First-principles data

rhombohedral molybdenum(IV) sulfide, [1-100], [0001] shear strain component = +4.5% / HSE06+D3 / theoretical direct gap Eg,dir: 2.293 eV / mh* (harmonic average over directions): 0.710 mₑ / energy relative to the unstrained structure: 1.741 meV per atom / shearing stress: 0.735 GPa; vs experiment: unstrained MoS2 (2H, P63/mmc): hole mass = 0.8 m_e (in the basal plane, 20 K, ARPES)